When In2O3 (Ia-3) is measured, the volume is 12.94 Å³/atom (diffraction). r²SCAN+rVV10 gives cubic In2O3 a volume per atom of 13.0 A^3/atom. DFT (r2SCAN) gives TlCuTe in P213 a volume per atom of 27.8 A^3/atom. Experiment gives ThC2 (C2/c) a volume of 14.69 Å³/atom (diffraction). vdW-DF3-opt2 gives alpha-ThC2 in C2/c a volume per atom of 15.4 A^3/atom. hybrid DFT (HSE06) gives monoclinic CsYMo2O8 in P2/c a volume per atom of 16.6 A^3/atom. r²SCAN+rVV10 predicts that Zr5Sb3I in P63/mcm has a volume per atom of 22.5 A^3/atom. optB86b-vdW predicts that AuCl in Cmme has a volume per atom of 24.9 A^3/atom. r²SCAN+rVV10 gives tetragonal Cd2SiS4 in I-42m a volume per atom of 24.2 A^3/atom. DFT (r2SCAN) gives tetragonal BaSmCu2O5 in P4/mmm a volume per atom of 12.7 A^3/atom.